Simulation summary

Crystal & Space group & Case & Theory & Result & expt. \\
\hline
HfCo4B4 & I41/acd & - & DFT-r2SCAN & energy of formation -0.42 eV/atom & - \\
tetragonal Li2FeAlO4 & No. 82 & - & r2SCAN+U & energy of formation -2.44 eV/atom & - \\
ZnMoTeO6 & P21212 & - & DFT-HSE06 & calculated band gap 4.22 eV & - \\
rhombohedral GaAl(BO3)2(10-14) & No. 148 & - & DFT-r2SCAN & ionization energy 7.83 eV & - \\
tetragonal Mg2SiSe4 & No. 82 & - & r2SCAN+rVV10 & shear modulus 19 GPa; Young's modulus 49 GPa & - \\
Ca2AlO3Cl & P4/nmm & - & the RPA on parting layers (on PBEsol's orbitals, with r2SCAN+rVV10's spacing and relaxation) & exfoliation energy by the RPA 13.8 meV/Å² & - \\
monoclinic Si7O4N2 & No. 4 & - & DFT-r2SCAN & volume 14.5 Å³/atom & - \\
tetragonal ZnBeS2 & No. 122 & - & DFT-HSE06 & energy of formation -1.07 eV/atom & - \\
monoclinic Mg4ZnO5 & No. 12 & - & r2SCAN+rVV10 & volume 9.3 Å³/atom & - \\
orthorhombic Zn3OH2(OH)2(010) & No. 44 & - & DFT-r2SCAN & ionization energy 6.85 eV & - \\
rhombohedral ScHf2TiC4 & No. 166 & - & DFT-r2SCAN & density 8.64 g/cm³; energy above competing phases 86 meV/atom; cohesive energy 7.34 eV/atom; states at Fermi level 0.27 per eV per atom & - \\
rhombohedral Y4Hf5N10 & No. 166 & - & DFT-PBEsol & volume 13.3 Å³/atom & - \\
tetragonal GaHfTe & No. 129 & - & DFT-r2SCAN & volume 21.4 Å³/atom & - \\
tetragonal BaZrO3 & No. 140 & - & HSEsol & energy of formation -3.52 eV/atom & BaZrO3 (Pm-3m): formation enthalpy = -1780 kJ/mol (298 K, Barin's thermochemical tables) \\
Hf10C9 & P-1 & - & DFT-r2SCAN & net moment 0.00 μB/atom & - \\
BaRu2Al9 & P6/mmm & (11-20) surface & DFT-r2SCAN & work function 3.92 eV & - \\